Simulation summary

We ran HSE06 + spin-orbit coupling on holes in KYHP3O10 (P-1) (remark: The holes are so heavy that they may hop rather than move in bands, which the calculation assumes) and found that its thermopower at 900 K for a doping level of 1e+18 cm⁻³ is 769 uV/K, its thermopower at 900 K for a doping level of 1e+19 cm⁻³ is 571 uV/K, its thermopower at 900 K for a doping level of 1e+20 cm⁻³ is 372 uV/K and its thermopower at 900 K for a doping level of 1e+21 cm⁻³ is 172 uV/K. When chalcopyrite CuGaS2 (I-42d, tetragonal) is calculated with r²SCAN + spin-orbit coupling, the S_undoped(900 K) with DOS scattering is -687 uV/K. We ran HSE06 + spin-orbit coupling on p-type carriers in In2Te5(I) (Cc, monoclinic) and found that its thermopower at room temperature for a doping level of 1e+18 cm⁻³ is 544 uV/K, its thermopower at room temperature for a doping level of 1e+19 cm⁻³ is 348 uV/K, its thermopower at room temperature for a doping level of 1e+20 cm⁻³ is 169 uV/K and its thermopower at room temperature for a doping level of 1e+21 cm⁻³ is 41 uV/K. When Ba3Co(CN)3 (P6_3/m, hexagonal) (at 300 K) is calculated with r2SCAN meta-GGA, the frequency ω at which the normalized cumulative κL reaches 50% is 37 1/cm and the frequency ω at which the normalized cumulative κL reaches 90% is 92 1/cm. We ran r²SCAN+U on In3CrO6 (R-3, rhombohedral) (at 300 K) and found that its a-axis lattice thermal conductivity of a single 100 nm grain is 6.6 W m⁻¹ K⁻¹, its lattice contribution to the thermal conductivity along b within one grain of size 100 nm is 6.6 W m⁻¹ K⁻¹ and its κL along c in a single 100 nm grain is 5.3 W m⁻¹ K⁻¹. When SrAu2Al5 (Immm, orthorhombic) is calculated with PBEsol + spin-orbit coupling, the resistivity at room temperature with current parallel to a is 14 μΩ cm, the 300 K resistivity in the b direction is 24 μΩ cm and the c-axis resistivity at room temperature is 23 μΩ cm. We ran HSE06 hybrid DFT on conduction electrons in ErBi2O4I (P4/mmm, tetragonal) and found that its thermopower at 900 K for a doping level of 1e+18 cm⁻³ is -459 uV/K, its thermopower at 900 K for a doping level of 1e+19 cm⁻³ is -266 uV/K and its thermopower at 900 K for a doping level of 1e+20 cm⁻³ is -104 uV/K. We ran r²SCAN and r²SCAN+rVV10 on Ba2MgHfS5 (Cmc2_1, orthorhombic) and found that its static relative permittivity is 24.4. We ran r2SCAN meta-GGA on hexagonal YInO3 (P6_3cm, hexagonal) (remark: signs depend on the cell's orientation) and found that its r33 Pockels coefficient is -1.28 pm/V, its r51 Pockels coefficient is 0.66 pm/V and its r13 Pockels coefficient is 0.12 pm/V. When KGeH (P2_1/m, monoclinic) is calculated with r²SCAN+rVV10, the K RMS displacement per axis at 0 K is 0.066 Å, the Ge RMS displacement per axis at 0 K is 0.050 Å and the H RMS displacement per axis at 0 K is 0.146 Å. We ran r2SCAN meta-GGA on K2Se2O7 (C2/c, monoclinic) and found that its energy above the convex hull is 0.0 meV atom⁻¹, its cohesive energy is 3.63 eV atom⁻¹ and its ρ is 3.20 g/cc. We ran HSE06 + spin-orbit coupling on BaP8 (P-1, triclinic) and found that its S_undoped(900 K) with DOS scattering is -118 uV/K. When p-type carriers in alpha-quartz GeO2 is calculated with r²SCAN + spin-orbit coupling (remark: The holes are so heavy that they may hop rather than move in bands, which the calculation assumes), the thermopower at room temperature for a doping level of 1e+18 cm⁻³ is 840 uV/K, the thermopower at room temperature for a doping level of 1e+19 cm⁻³ is 641 uV/K, the thermopower at room temperature for a doping level of 1e+20 cm⁻³ is 443 uV/K and the thermopower at room temperature for a doping level of 1e+21 cm⁻³ is 243 uV/K. We ran r²SCAN+rVV10 on MnPSe3 (C2/m, monoclinic) (at 300 K) and found that its κ_lat (a axis) is 4.8 W m⁻¹ K⁻¹, its κph ∥ b is 4.5 W m⁻¹ K⁻¹ and its lattice part of the thermal conductivity along c is 1.6 W m⁻¹ K⁻¹. Experiment gives MnPSe3 (R-3) a thermal conductivity of 7 W/(m K) (single crystal, in the basal plane, 295 K, steady-state heater and two thermocouples). We ran HSE06 + spin-orbit coupling on Ag2GeTe3 (Cmc2_1, orthorhombic) and found that its undoped electrical conductivity over relaxation time along the a axis at room temperature is 0.00011 ×10¹⁸ per Ω m s, its undoped electrical conductivity over relaxation time along the a axis at 600 K is 0.021 ×10¹⁸ per Ω m s, its undoped electrical conductivity over relaxation time along the a axis at 900 K is 0.17 ×10¹⁸ per Ω m s, its intrinsic b-axis conductivity per unit relaxation time (σb/τ) at room temperature is 0.00012 ×10¹⁸ per Ω m s, its intrinsic b-axis conductivity per unit relaxation time (σb/τ) at T = 600 K is 0.024 ×10¹⁸ per Ω m s and its intrinsic b-axis conductivity per unit relaxation time (σb/τ) at T = 900 K is 0.22 ×10¹⁸ per Ω m s. When YAgO2 (P6_3/mmc, hexagonal) is calculated with r2SCAN meta-GGA, the average on-site force constant of Ag is 131 N/m, the average on-site force constant of Y is 224 N/m and the average on-site force constant of O is 175 N/m.